First-principles data

According to EAM (force field), Co2Fe2Ni in I4mm, tetragonal has a G_VRH of 50.96 GPa, an isotropic Young's modulus in the Voigt–Reuss–Hill (VRH) scheme of 137.4 GPa, a second-order elastic constant C11 of 258.3 GPa, a second-order elastic constant C12 of 55.01 GPa, a second-order elastic constant C13 of 140.0 GPa and a second-order elastic constant C33 of 170.0 GPa. According to PBE, zinc-blende CdTe (+2.4% uniaxial strain along [111]) has a V/N of 36 Å^3/atom. As measured, unstrained CdTe (F-43m) has a volume of 34.01 Å³/atom (diffraction). At the PBE+D3(BJ) level, Bi2Se3 in Pnma, orthorhombic (-3% biaxial strain in the (010) plane) shows an energy relative to the unstrained structure of 10.99 meV per atom and a mean in-plane stress σ∥ (positive = tensile) of -2.167 GPa. According to PBE, CSi9 in I-4m2, tetragonal has a crystallographic density Dx of 2.420 g/cm³, a nearest-neighbor distance averaged over all atoms of 2.257 angstrom, a cell length a of 3.710 angstrom, a c of 26.41 angstrom and a mean bond length between the C site and its 4 nearest neighbours of 2.097 angstrom. According to GFN1-xTB (tight binding), CuPt-ordered Ga2PAs in R3m (remark: without LO-TO splitting) has a highest optical phonon frequency at Γ of 303 cm⁻¹. According to SevenNet-l3i5+D3(BJ) (machine-learned potential), Ga3InSe4 in P3m1, trigonal has a formation enthalpy of -0.5 eV atom⁻¹. At the PBE level, AlO2Rb in Pna21, orthorhombic (-1% biaxial strain in the (001) plane) shows an electron effective mass m* of 0.39 m0. According to r2SCAN, Ag2Cl3K in Immm, orthorhombic has a V/N of 24 Å^3/atom. According to PBE, NiSi8Ti7 in Pm, monoclinic (-0.75% biaxial strain in the (001) plane) has a density of states within about 0.4 eV of the Fermi energy of 0.588 states/eV per atom, an energy relative to the unstrained structure of 0.992 meV per atom and a mean in-plane stress σ∥ (positive = tensile) of -1.786 GPa. According to PBE, AsBr2RbSn2 in P-6m2, hexagonal has an incompressibility of 27 GPa. At the rev-vdW-DF2 level, AuBrClIn in Amm2, orthorhombic shows a formation enthalpy of -0.5 eV atom⁻¹. According to PBEsol, AgAuPt2 in P2/m, monoclinic (+3.6% shear strain between [010] and [001]) (remark: doubtful) has a Fermi-surface average of vF of 6.232 10⁵ m/s. At the r2SCAN level, F6Li2NbV in R3, rhombohedral (+3.38% shear strain between [0001] and [11-20]) (remark: doubtful) shows an electron effective mass m* of 2.53 m0. At the rVV10 level, MnMoP2 in P-6m2, hexagonal (at 3 GPa) shows a magnetization M of 0.0 μB/atom. At the LDA level, fluorite-type CoSi2 in Fm-3m, cubic (at 15 GPa) (remark: without LO-TO splitting) shows a highest optical phonon frequency at Γ of 392 cm⁻¹. At the PBE level, Ga4N2PAs in P3m1 shows a density of states within about 0.2 eV of the Fermi energy of 0.075 states/eV per atom. According to r2SCAN, CdMgSe2 in R3m, rhombohedral (+0.5% biaxial strain in the (10-10) plane) (remark: without LO-TO splitting) has a highest optical phonon frequency at Γ of 278 cm⁻¹. At the PBE level, YMn2O4 in C2/c (-1% biaxial strain in the (001) plane) (remark: not the ground state) shows a maximum local spin moment of 4.382 Bohr magnetons, an energy relative to the unstrained structure of 1.939 meV per atom and a mean in-plane stress σ∥ (positive = tensile) of -2.215 GPa. According to r2SCAN, HfN4Zr3 in Cmmm, orthorhombic (+2.25% shear strain between [100] and [001]) has a nearest-neighbor distance averaged over all atoms of 2.245 angstrom, a d_min(Zr–first shell) of 2.259 angstrom and a largest Zr–ligand distance in the first coordination shell of 2.355 angstrom. According to PBE, HgPbSe2 in P3m1, trigonal has an electron effective mass m* of 0.17 m0. According to r2SCAN, MoO6W in Imma, orthorhombic has a cell length a of 7.487 angstrom, a b-axis lattice constant of 7.487 angstrom, a c of 8.039 angstrom, a crystallographic density Dx of 5.539 g/cm³, a nearest-neighbor distance averaged over all atoms of 1.812 angstrom and a largest Mo–ligand distance in the first coordination shell of 1.897 angstrom. At the r2SCAN level, PdAu6BiIn2 in P3m1 (remark: doubtful: it includes the strain energy of another functional's geometry) shows a formation enthalpy of -0.1 eV atom⁻¹. According to LDA, Pb2GaNbO6 in Amm2 has a formation enthalpy of -2.2 eV atom⁻¹. At the PBE level, cementite (CFe3) shows a magnetization M of 1.4 μB/atom. In the lab, it shows a saturation moment per atom of 1.2 μB (cementite, 291 K, average per Fe atom at 18 C).